First-principles data

B20 rhenium monosilicide by r²SCANh => volume 13.4 Å³/atom; vs measured: volume 13.61 Å³/atom (diffraction)
CuBa2TeO6 (space group C2/m), r2SCAN-optimized structure by r²SCAN0 => theoretical band gap 4.90 eV
ilmenite nickel titanate by r²SCAN+D4 => energy of formation -2.52 eV/atom; vs measured: formation enthalpy -287.35 kcal/mol (298 K)
B2 cesium iodide by HSE06 => theoretical band gap 4.71 eV; vs measured: band gap 6.4 eV